First-principles data

Task: estimate the DFT (LDA) result for TiNi (R-3m) (at 9 GPa).
Answer: volume 12 Å^3/atom
Measurements on TiNi (P21/m) at ambient pressure find a volume of 13.64 Å³/atom (diffraction).

Task: estimate the PET-OMAD-S (machine-learned potential) result for PTaO4 (No. 65) (uniaxial strain ∥ [010]: +2%).
Answer: volume 10 Å^3/atom

Q: What does DFT-PBE give for intermetallic TaMoRhCo (No. 47) (external pressure of 7.5 GPa)?
A: The volume is 14 Å^3/atom.

Task: estimate the SevenNet-0 (machine-learned potential) result for scandium gallium aluminum oxide (Sc2GaAlO6) (No. 187) ((11-20)-plane biaxial strain: -3.6%).
Answer: volume 11 Å^3/atom

Q: What does MACE-MPA-0 (machine-learned potential) give for hafnium carbide (HfC2) (No. 191)?
A: The volume is 9 Å^3/atom.

Q: What does MACE-MPA-0 (machine-learned potential) give for Ga6N5P (Cm)?
A: The volume is 13 Å^3/atom.

Q: What does SevenNet-l3i5+D3(BJ) (machine-learned potential) give for HgCd3S2Se2 (No. 156) ((0001)-plane biaxial strain: +3%)?
A: The volume is 28 Å^3/atom.

Task: estimate the r²SCAN+D3(BJ) result for Al4Se3S (No. 156) ((0001)-plane biaxial strain: +2.4%).
Answer: volume 25 Å^3/atom

Task: estimate the DFT-PBEsol result for titanium niobium silicide (TiNbSi2) (No. 25).
Answer: volume 15 Å^3/atom

Q: What does MACE-MPA-0 (machine-learned potential) give for intermetallic WMoAl10 (No. 149) ((0001)-plane biaxial strain: -2%)?
A: The volume is 15 Å^3/atom.

Q: What does PET-OMAD-S (machine-learned potential) give for lead zirconium tin oxide (Pb2ZrSnO6) (No. 25)?
A: The volume is 14 Å^3/atom.

Task: estimate the PBE+D3(BJ) result for cadmium tin oxide (CdSnO2) (No. 99).
Answer: volume 17 Å^3/atom

Q: What does DFT (LDA) give for Al4TeSe2S (No. 156) ((0001)-plane biaxial strain: +1.5%)?
A: The volume is 25 Å^3/atom.

Task: estimate the PET-OMAD-S (machine-learned potential) result for scandium aluminum indium oxide (ScAlIn2O6) (No. 146) (uniaxial strain ∥ [0001]: -4.5%).
Answer: volume 11 Å^3/atom

Q: What does DFT-PBE give for cubic SrTiO3 (Pm-3m) (-1.5% uniaxial strain along [111])?
A: The volume is 12 Å^3/atom.
When unstrained SrTiO3 (Pm-3m) is measured, the volume is 11.91 Å³/atom (diffraction).

Q: What does PET-OMAD-S (machine-learned potential) give for Hf2CN (No. 8)?
A: The volume is 12 Å^3/atom.

Task: estimate the DFT-PBEsol result for Sc2CO (No. 166) ((0001)-plane biaxial strain: -0.8%).
Answer: volume 12 Å^3/atom

Task: estimate the DFT (LDA) result for GeC5 (No. 156).
Answer: volume 7 Å^3/atom

Q: What does DFT-PBE give for B20 ruthenium monosilicide?
A: The volume is 13 Å^3/atom.

Task: estimate the PET-OMat-S (machine-learned potential) result for intermetallic In2NiSn (No. 225).
Answer: volume 22 Å^3/atom

Task: estimate the DFT-PBE result for tin lead silicide (Sn2Pb3Si3) (No. 160) ((0001)-plane biaxial strain: -2%).
Answer: volume 31 Å^3/atom

Task: estimate the GFN1-xTB (tight binding) result for SiGe (No. 8).
Answer: volume 23 Å^3/atom

Q: What does rigid-ion Morse (force field) give for ZrGeO4 (Cmmm) (at 6 GPa)?
A: The volume is 11 Å^3/atom.
As measured, ZrGeO4 (I41/a) at ambient pressure has a volume of 10.41 Å³/atom (diffraction).

Task: estimate the PBEsol+U result for tungsten molybdenum oxide (WMoO6) (No. 123).
Answer: volume 14 Å^3/atom